lithium niobite (P-3m1, No. 164) / GGA-PBE (remark: doubtful: it includes the strain energy of another functional's geometry) / relative energy vs. P63/mmc ordering 496.9 meV per atom
lanthanum yttrium sulfide (P3m1, No. 156), +1% strain along the [11-20] axis, no transverse cell relaxation / HSE06@PBE / calculated min. direct gap 3.139 eV [experimental value: unstrained LaYS3 (P21/m): band gap = 2.0 eV (at an unstated temperature)]
SrCrSi2 (I4/mmm, No. 139), at 4 gigapascals / LAK / density of states N(E) averaged over approximately EF ± 0.2 eV 0.453 states/eV per atom
Cd2SSe (P-4m2, No. 115), biaxial ε∥ = +4.5%, (001) plane / GW (G0W0 from LDA) / calculated min. direct gap 1.289 eV
Ba2LaSbO6 (R-3, No. 148), biaxial ε∥ = -1%, (0001) plane / GGA-PBE / calculated min. direct gap 3.938 eV
Nb2CN (P4/mmm, No. 123) / r2SCAN meta-GGA / average volume per atom 11.0 Å³/atom
low quartz (silicon dioxide), uniaxial strain ∥ [0001]: +1% / non-SCC DFTB (tight binding) / E(ε) − E(0) 0.255 meV per atom / stress along the uniaxial loading direction (positive for tension) 0.674 GPa
GdTlSeTe (R3m, No. 160) / MACE-MPA-0 (machine-learned potential) (remark: without LO-TO splitting) / highest phonon wavenumber at q = 0 (without LO–TO splitting) 135 cm-1